DFT results

hybrid DFT (HSE06) gives the (11-20) surface of Cu2InScO4 in P-3m1 (8.1 Å film) a VBM depth below vacuum of 4.91 eV.

r2SCAN+D3(BJ)-ATM predicts that ordered WS1.5Se0.5 in #12 has a theoretical lowest direct band-gap energy E_dir of 1.724 eV.

DFT-PBEsol predicts that Zn substituting for Ni in Fe3NiB2 in Cmcm (1 in 4) has a DOS near E_F (about ±0.4 eV) of 0.831 states/eV per atom, a spin polarization around the Fermi energy of -17.88 %, a net spin magnetic moment per cell of 20.55 μB and a largest atomic spin magnetic moment of 1.819 μB.

RPBE gives a slab model of the (100) surface of manganese aluminum germanide (MnAlGe) (approx. thickness 8 Å, Cr instead of the outermost Mn) a work function of 4.14 eV.

PBE+D3(BJ) predicts that a neutral Cu interstitial in Mo2S3Te in P3m1 (24-atom cell) has a max. displacement of host atoms of 0.232 Å.

PBE+U predicts that the (010) surface of CrF2 in P21/c (9.3 Å film) has an electron affinity χ of 4.05 eV.

DFT-PBE gives Cu3Ni3SeS5 in #156 (remark: doubtful: it includes the strain energy of another functional's geometry) a heat of formation of -0.16 eV atom⁻¹.

PBEsol+D3 predicts that a (110) slab of tin phosphide (SnP) in #107 (5.4-Å-thick slab) (remark: doubtful) has a DOS near E_F (about ±0.2 eV) of 0.425 states/eV per atom.

PET-OMAD-S (machine-learned potential) predicts that ordered Cd0.4Hg0.2Zn0.4Se0.2S0.8 in #8 has a cell volume per atom of 23.1 Å³/atom.

DFT-PBEsol predicts that the (110) surface of Pb2SSe in P2/m (11.0 Å film) has a theoretical bandgap of 0.65 eV. Measurements on bulk PbS0.5Se0.5 (alloy, Fm-3m) find a band gap of 0.33 eV (300 K).

DFT-PBE gives Ti3MoCo2 intermetallic in #42 a cell volume per atom of 14.4 Å³/atom.

DFT-PBE gives ordered In0.5Ga0.5(110) surface in #221 (10.0-Å-thick slab) a DOS near E_F (about ±0.2 eV) of 0.457 states/eV per atom.

DFT-PBEsol gives Ge3SSeTe(11-20) surface in #156 (4.0-Å-thick slab) an average nearest-neighbour interatomic distance of 2.525 Å, a slab thickness between the outermost nuclei of 2.358 Å and a closest atom–atom distance of 2.413 Å.

SCAN gives a Ge atom occupying an Al lattice site (site 3 of 3) in CoAg2Al3 intermetallic in #156 (1-in-12 replacement) (remark: doubtful: it includes the strain energy of another functional's geometry) a substitutional energy of 0.66 eV.

PW91 gives a (0001) film of VSi2 (about 8 Å thick, with Ta for the outermost V) a DOS near E_F (about ±0.2 eV) of 0.712 states/eV per atom.

DFT-PBE predicts that Ba2Sr4PbSnO2 in #115 (remark: doubtful: it includes the strain energy of another functional's geometry) has an excess enthalpy over a mechanical mixture of P4/mmm Sr6PbSnO2 and P4/mmm Ba6PbSnO2 of 20.17 meV per atom.